Calculated properties

Task: estimate the MACE-MPA-0 (machine-learned potential) result for D022 NbAl3 (I4/mmm) (+2.25% biaxial strain in the (001) plane).
Answer: volume per atom 16.0 Å^3/atom

Q: What does MS2 give for cubic germanium(II) sulfide (Fm-3m, No. 225)?
A: The volume per atom is 19.5 Å^3/atom.
Measurements on GeS (Pnma) find a volume of 20.54 Å³/atom (diffraction).

Task: estimate the MACE-MPA-0 (machine-learned potential) result for Ge3Si3N8 (Pm) (-2.4% biaxial strain in the (100) plane).
Answer: volume per atom 11.3 Å^3/atom

Task: estimate the SevenNet-l3i5 (machine-learned potential) result for PbTiSr2O6 (P4/mmm, No. 123).
Answer: volume per atom 14.0 Å^3/atom

Q: What does PBEsol+D3 give for Ge2CSe6 (C222)?
A: The volume per atom is 30.1 Å^3/atom.

Q: What does GGA-PBEsol give for HfV2TaSi4 (Pmmm, No. 47) (external pressure of 4 GPa)?
A: The volume per atom is 14.1 Å^3/atom.

Task: estimate the Stillinger-Weber (force field) result for 4H-zinc monosulfide.
Answer: volume per atom 19.7 Å^3/atom
In the lab, it shows a volume of 19.81 Å³/atom (4-layer polytype, diffraction).

Task: estimate the GGA-PBE result for Sn4Cu2Co2Hf3 (C2/m, No. 12).
Answer: volume per atom 18.2 Å^3/atom

Q: What does GGA-PBEsol give for TaNbO5 (P2/m) (-1% biaxial strain in the (100) plane)?
A: The volume per atom is 17.0 Å^3/atom.

Task: estimate the GGA-PBEsol result for cadmium monosulfide (P63mc, No. 186).
Answer: volume per atom 24.7 Å^3/atom
Measurements on CdS (F-43m) find a volume of 24.81 Å³/atom (diffraction).

Task: estimate the AM05 result for strontium titanium trioxide (P4mm, No. 99).
Answer: volume per atom 11.9 Å^3/atom
Experimentally, SrTiO3 (Pm-3m) has a volume of 11.91 Å³/atom (diffraction).

Q: What does PET-OMat-S (machine-learned potential) give for CuCo (P-6m2, No. 187) (uniaxial strain ∥ [11-20]: -1.6%)?
A: The volume per atom is 11.3 Å^3/atom.